According to PET-OMat-S (machine-learned potential), monoclinic GeN<sub>8</sub>Si<sub>5</sub> (space group Pm) (biaxial ε<sub>∥</sub> = -1%, (001) plane) has an average volume per atom of 10.8 Å^3/atom.
At the EAM (force field) level, monoclinic Cu<sub>5</sub>Ni<sub>3</sub>Pt<sub>2</sub> (space group C2/m) ([100] axis strained uniaxially by -1.5%) shows an average volume per atom of 11.5 Å^3/atom.
At the SCAN level, cubic calcium sulfate (space group F-43m) (P = 1 GPa) shows an average volume per atom of 24.8 Å^3/atom. In the lab, CaSO4 (Cmcm) at ambient pressure shows a volume of 12.63 Å³/atom (diffraction).
At the PBE+D3(BJ) level, face-centered cubic rubidium shows an average volume per atom of 85.7 Å^3/atom. As measured, Rb (Im-3m) has a volume of 88.56 Å³/atom (90 K, diffraction).
At the MACE-MPA-0 (machine-learned potential) level, trigonal C<sub>5</sub>Si<sub>3</sub>Ti<sub>2</sub> (space group P3m1) shows an average volume per atom of 11.6 Å^3/atom.
At the MACE-MPA-0 (machine-learned potential) level, orthorhombic S<sub>4</sub>SnTi (space group Cmmm) shows an average volume per atom of 21.5 Å^3/atom.
According to PET-OMAD-S (machine-learned potential), tetragonal AlGa<sub>6</sub>InN<sub>8</sub> (space group P-42m) (biaxial ε<sub>∥</sub> = -0.5%, (001) plane) has an average volume per atom of 11.7 Å^3/atom.
At the PBE+U level, orthorhombic F<sub>12</sub>Ni<sub>5</sub>Tl (space group Cmmm) shows an average volume per atom of 12.7 Å^3/atom.
At the PET-OMat-S (machine-learned potential) level, Na3CuO2 (space group Ibam) (-0.8% biaxial strain in the (001) plane) shows an average volume per atom of 13.9 Å^3/atom.
At the MACE-MPA-0+D3(BJ) (machine-learned potential) level, high-temperature tetragonal niobium oxyphosphate (relaxed from P4/n) shows an average volume per atom of 12.5 Å^3/atom. In experiments on NbPO5 (P4/n), the volume is 11.97 Å³/atom (298 K, diffraction).
According to r²SCAN+D3(BJ), HfPtSe2Te2 (space group P2/m) (at 4 GPa) has an average volume per atom of 24.0 Å^3/atom.
At the r²SCAN+rVV10 level, zinc-blende cadmium telluride (space group F-43m) ([111] axis strained uniaxially by -4.5%) shows an average volume per atom of 34.1 Å^3/atom. Experimentally, unstrained CdTe (F-43m) has a volume of 34.01 Å³/atom (diffraction).
At the SevenNet-l3i5 (machine-learned potential) level, trigonal CMg<sub>2</sub>OSr (space group P3m1) shows an average volume per atom of 16.0 Å^3/atom.
At the r²SCAN+D3(BJ) level, rhombohedral sodium bismuth sulfide (space group R-3m) shows an average volume per atom of 23.3 Å^3/atom.
According to rSCAN, monoclinic Ge<sub>3</sub>Pt<sub>4</sub>Si (space group Pm) (biaxial ε<sub>∥</sub> = +3%, (100) plane) has an average volume per atom of 16.6 Å^3/atom.
According to PET-OMat-S (machine-learned potential), rhombohedral Al<sub>2</sub>GaInO<sub>6</sub> (space group R3) (P = 4 GPa) has an average volume per atom of 9.9 Å^3/atom.
According to PBE+U, cubic Fe<sub>3</sub>Mn<sub>4</sub>O<sub>12</sub>Sn (space group Im-3) has an average volume per atom of 10.7 Å^3/atom.
At the r²SCAN+D3(BJ)-ATM level, tetragonal CaO<sub>6</sub>SrTi<sub>2</sub> (space group I-42m) (biaxial ε<sub>∥</sub> = -2.4%, (001) plane) shows an average volume per atom of 11.1 Å^3/atom.
At the DFT-LDA level, tetragonal FeGa<sub>2</sub>Ge<sub>2</sub>Mo (space group P-4m2) ([100] axis strained uniaxially by -0.8%) shows an average volume per atom of 15.1 Å^3/atom.
At the rVV10 level, tetragonal S<sub>2</sub>SnZn (space group P4/nmm) (P = 2 GPa) shows an average volume per atom of 23.1 Å^3/atom.
According to DFT-LDA, B11 AgZr has an average volume per atom of 18.9 Å^3/atom. Measurements on it find a volume of 19.85 Å³/atom (diffraction).
According to MACE-MPA-0 (machine-learned potential), tetragonal Cs<sub>3</sub>F<sub>5</sub>Ni (space group P4/mbm) has an average volume per atom of 24.2 Å^3/atom.
At the DFT (r2SCAN) level, hexagonal MoRu<sub>9</sub> (space group P-6m2) (biaxial ε<sub>∥</sub> = -1%, (0001) plane) shows an average volume per atom of 13.5 Å^3/atom.
At the DFT-LDA level, SiGe (space group Ama2) shows an average volume per atom of 20.6 Å^3/atom.
According to vdW-DF2, rhombohedral MoW (space group R-3m) has an average volume per atom of 16.9 Å^3/atom.
At the MACE-MPA-0 (machine-learned potential) level, rhombohedral O<sub>6</sub>PbSnY<sub>2</sub> (space group R-3) shows an average volume per atom of 16.0 Å^3/atom.
According to PET-OMat-S (machine-learned potential), Ni2Cu5 (space group C2/m) (-2% biaxial strain in the (001) plane) has an average volume per atom of 11.2 Å^3/atom.
At the DFT (PBEsol) level, tetragonal Hf<sub>2</sub>N<sub>5</sub>Ti<sub>3</sub> (space group I4/mmm) shows an average volume per atom of 10.3 Å^3/atom.
At the DFT (PBEsol) level, Co4B3 (space group C2/c) (at 5 GPa) shows an average volume per atom of 7.9 Å^3/atom.
At the DFT (r2SCAN) level, orthorhombic Al<sub>2</sub>InN<sub>3</sub> (space group Cmc2<sub>1</sub>) ([001] axis strained uniaxially by +0.75%) shows an average volume per atom of 12.0 Å^3/atom.
According to DFT (PBE), MnP-type PdGe (space group Pnma) (-1.5% uniaxial strain along [001]) has an average volume per atom of 16.5 Å^3/atom. Experiment gives unstrained PdGe (Pnma) a volume of 15.75 Å³/atom (diffraction).
At the r²SCAN+rVV10 level, CdH2O2 (space group P-3m1) shows an average volume per atom of 9.7 Å^3/atom. Experimentally, CdH2O2 (Cm) has a volume of 9.85 Å³/atom (diffraction).